Simulation summary

* YCu in Pm-3m: PBE+D3 formation energy -0.21 eV per atom; vs measured: formation enthalpy -39 kJ/mol
* cubic trivanadium silicide: PBE polycrystalline shear modulus G 50.3 GPa, E (polycrystalline average) 139 GPa, Poisson's ratio (polycrystalline average) 0.382, C11 239 GPa, C12 175 GPa, C13 175 GPa; vs measured: Young's modulus 213 GPa (ultrasonic), Poisson's ratio 0.298, C11 233.6 GPa (single crystal, 77 K, ultrasonic), C12 151 GPa (single crystal, 77 K, ultrasonic)
* YAP (yttrium monoaluminate): revTPSS formation energy -3.42 eV per atom; vs measured: formation enthalpy -1813.4 kJ/mol (perovskite, 298 K)
* Cr23C6 in Fm-3m: optB86b-vdW formation energy -0.12 eV per atom; vs measured: formation enthalpy -327 kJ/mol (298 K)
* matlockite-type strontium chloride fluoride: r²SCAN+rVV10 cohesive energy per atom 5.06 eV per atom
* rutile-type iron difluoride: vdW-DF3-opt2 (remark: in its own antiferromagnetic order) magnetic moment 0.00 Bohr magnetons per atom; vs measured: FeF2 (amorphous): saturation moment per atom 1.3 μB (film, approximate; saturated at high field, below 21 K, magnetization)
* lorándite TlAsS2: revPBE+D3 average volume per atom 25.0 Å^3/atom; vs measured: volume 25.86 Å³/atom (diffraction)
* FeSi-type chromium monosilicide: r²SCAN+D4 average volume per atom 12.2 Å^3/atom; vs measured: volume 12.33 Å³/atom (diffraction)
* perovskite KNiF3 in Pm-3m: r²SCAN+rVV10 average volume per atom 12.6 Å^3/atom
* hcp titanium: optB86b-vdW bulk modulus K 117 GPa; vs measured: bulk modulus 108 GPa (polycrystal, annealed, commercial purity)
* bismuth tungsten oxide (Bi2WO6) in Pca21, No. 29: r²SCAN formation energy -1.84 eV per atom; vs measured: formation enthalpy -1441 kJ/mol, or -1.659 eV/atom (oxide-melt solution calorimetry)
* pyrochlore KOs2O6: BLYP Os spin moment 0.00 Bohr magnetons
* V6O13 in C2/m: r²SCAN+D3 magnetic moment 0.21 Bohr magnetons per atom
* LuN in Fm-3m: rVV10 lattice parameter a 4.792 Å; vs measured: a = 4.76 Å (NaCl type)
* scheelite-type hafnium germanate: HSEsol formation energy -2.80 eV per atom
* Cs2W3O9(TeO3) in P63, No. 173: r²SCAN, corrected for spin-orbit coupling formation energy -2.18 eV per atom